Simulation summary

| Crystal | Symmetry | Functional | Computed band gap [eV] | experiment |
|---|---|---|---|---|
| SnSr3I2 | Immm, orthorhombic | r2SCAN+rVV10 | 0.11 | - |
| delafossite TaCuN2 | - | HSE06 hybrid DFT | 1.53 | band gap = 1.5 eV (delafossite, powder, diffuse reflectance) |
| Ba3CaMg5Bi6 | Cm | HSE06 hybrid DFT | 1.09 | - |
| Ta3WNi4B4 | Pmm2 | r2SCAN meta-GGA | 0.00 | - |